Calculated properties

Q: What does CHGNet 0.3.0 (machine-learned potential) give for rock salt PbTe (space group Fm$\bar{3}$m) ([111] axis strained uniaxially by -0.75%)?
A: The volume is 35.5 Å³ per atom.
In experiments on unstrained PbTe (Fm-3m), the volume is 33.36 Å³/atom (120 K, diffraction).

Task: estimate the r2SCAN result for AlPO$_{4}$ (space group I$\bar{4}$) ((001)-plane biaxial strain: -0.75%).
Answer: volume 15.2 Å³ per atom
In the lab, unstrained AlPO4 (I-4) shows a volume of 12.94 Å³/atom (diffraction).

Task: estimate the vdW-DF2 result for HgPb$_{2}$Sn (space group Cm) (remark: doubtful: it includes the strain energy of another functional's geometry).
Answer: formation energy 0.24 eV per atom

Q: What does HSE06@PBE give for a 2D slab of Bi$_{2}$In$_{2}$As$_{3}$Br$_{3}$?
A: The calculated band gap is 0.93 eV.

Task: estimate the PBEsol result for Co$_{2}$Ni$_{2}$SnSi$_{7}$ (space group Fmm2) (in the Co$_{2}$Ni$_{2}$Si$_{7}$Ge lattice).
Answer: density of states within about 0.4 eV of the Fermi level 0.207 states/eV per atom

Q: What does PET-OMat-S (machine-learned potential) give for Ta2CrB2 (space group P4/mbm)?
A: The formation energy is -0.71 eV per atom.

Task: estimate the r2SCAN result for Cd$_{4}$Hg$_{2}$SeS$_{5}$ (space group P3m1) ((11$\bar{2}$0)-plane biaxial strain: +3%).
Answer: volume 26.9 Å³ per atom

Task: estimate the AM05+U result for ZrTiO$_{4}$ (space group Cmmm) (+1.5% shear, axes [100] and [010]).
Answer: calculated band gap 2.38 eV
Experimentally, unstrained ZrTiO4 (alloy, Pbcn) has a band gap of 3.65 eV (diffuse reflectance at room temperature).

Task: estimate the rev-vdW-DF2 result for PtSe2 (space group P-3m1) (on the lattice of SnSe2).
Answer: mean distance to the nearest neighbour 2.563 Å and mean distance from the Pt site to its 6 nearest neighbours 2.563 Å

Q: What does PBEsol give for hexagonal close-packed Os (external pressure of 2.5 GPa)?
A: The density of states within about 0.2 eV of the Fermi level is 0.586 states/eV per atom, the mean Fermi velocity is 8.034 10⁵ m/s and the melting point is 3441 K.
In experiments on Os (P63/mmc) at ambient pressure, the melting point is 3040 °C (approximate).

Q: What does PW91 give for SrCaO$_{2}$ (space group R$\bar{3}$m)?
A: The volume is 15.8 Å³ per atom.

Task: estimate the r²SCAN+D3(BJ) result for tetragonal BiOI (space group P4/nmm).
Answer: volume 24.5 Å³ per atom
In the lab, it shows a volume of 24.16 Å³/atom (diffraction).

Task: estimate the SevenNet-l3i5 (machine-learned potential) result for Al$_{2}$SiO$_{5}$ (space group C2/c).
Answer: energy relative to the Pnma structure 90.15 meV/atom

Q: What does PBEsol give for Y$_{2}$In$_{3}$GaP$_{6}$ (space group Pmm2) (external pressure of 4 GPa)?
A: The volume is 19.7 Å³ per atom.

Q: What does PET-MAD-S 1.6 (machine-learned potential) give for HfSn3O8 (space group Pmmm) (+1.5% shear strain between [100] and [001])?
A: The energy relative to the unstrained cell is 0.768 meV/atom and the shear stress is 1.400 GPa.

Task: estimate the PBE result for Ti$_{3}$MoRuCo (space group P4mm).
Answer: formation energy -0.41 eV per atom

Q: What does PBE give for Sn$_{2}$CSiO$_{8}$ (space group C2) (remark: doubtful)?
A: The hole mass (harmonic mean over directions) is 6.064 m_e.

Task: estimate the PBE result for hexagonal close-packed Nb (remark: without LO-TO splitting).
Answer: highest zone-center phonon 238 cm⁻¹

Q: What does WC give for an ultrathin sheet of GeBiSbTe4 (+0.5% in-plane biaxial strain)?
A: The electron effective mass is 0.09 electron masses.

Task: estimate the TPSS result for Cd$_{2}$HgZnS$_{4}$ (space group P3m1) ((0001)-plane biaxial strain: +0.8%).
Answer: electron effective mass 0.11 electron masses

Task: estimate the PBE result for CdS (space group P6$_{3}$mc).
Answer: bulk modulus 53 GPa
In experiments on CdS (greenockite, P63mc), the bulk modulus is 60.7 GPa (single crystal, 298 K, adiabatic, constant electric field).

Q: What does r2SCAN give for Mg$_{6}$SSe$_{3}$Te$_{2}$ (space group P3m1)?
A: The electron effective mass is 0.24 electron masses.

Task: estimate the r2SCAN result for rock salt GdN (external pressure of 8 GPa).
Answer: magnetic moment 3.50 μB per atom
Measurements on GdN (Fm-3m) at ambient pressure find a saturation moment per atom of 3.5 μB.

Task: estimate the PBE result for orthorhombic MnAl$_{6}$ ((001)-plane biaxial strain: +1.5%).
Answer: lattice constant a 7.638 Å, lattice constant b 6.551 Å, lattice constant c 8.753 Å, density 3.288 g/cm³, mean distance to the nearest neighbour 2.515 Å and shortest distance from Al to its first shell of neighbours 2.445 Å
In the lab, MnAl6 (Cmcm) shows a = 7.552, b = 6.498, c = 8.87 Å (on the paper's own axes). In the lab, unstrained MnAl6 (Cmcm) shows a density of 3.27 g/cm³ (single crystal, contains slight Zn, Zn0.03Mn0.96Al6).

Q: What does PW91 give for VWO5 (space group I4mm) (on the lattice of HfWO5)?
A: The density of states within about 0.2 eV of the Fermi level is 0.345 states/eV per atom, the spin polarisation near the Fermi level is 93.78 % and the largest spin moment on one atom is 0.983 μB.

Task: estimate the PBE result for NbIrCoNi (space group Pmmm).
Answer: volume 13.2 Å³ per atom

Q: What does PBE give for ScN (space group F$\bar{4}$3m) (in the GaN lattice)?
A: The elastic constant C12 is 293.4 GPa and the elastic constant C44 is 41.73 GPa.

Q: What does r2SCAN give for FePt (space group R$\bar{3}$m)?
A: The density of states within about 0.2 eV of the Fermi level is 0.780 states/eV per atom, the mean Fermi velocity is 4.596 10⁵ m/s, the spin polarisation near the Fermi level is -57.76 % and the largest spin moment on one atom is 3.124 μB.
In the lab, FePt (chemically ordered) shows an ordered moment of 2.8 μB (for Fe, neutron diffraction).

Task: estimate the PBEsol result for TlPO$_{3}$ (space group P$\bar{4}$2$_{1}$c) ([001] axis strained uniaxially by +1%).
Answer: calculated band gap 3.32 eV

Q: What does PBE0@PBE give for SnGe$_{2}$Se$_{3}$ (space group C2/m) (remark: doubtful: the gap is so narrow that the bands may be crossed or inverted)?
A: The calculated band gap is 0.05 eV.

Q: What does LDA give for Al3GaN4 (space group P3m1) (+1.5% shear strain between [1-100] and [0001])?
A: The calculated band gap is 3.15 eV.
When Al3GaN4 (alloy, P63mc) is measured, the band gap is 5.2 eV (film, doped, 295 K, photoluminescence).

Q: What does BLYP give for Fe$_{3}$Co$_{3}$Si$_{2}$ (space group R3m)?
A: The magnetic moment is 1.30 μB per atom.
Measurements on Fe1.5Co1.5Si (alloy, Fm-3m) find a saturation moment per atom of 1.405 μB (1.8 K, SQUID magnetometry).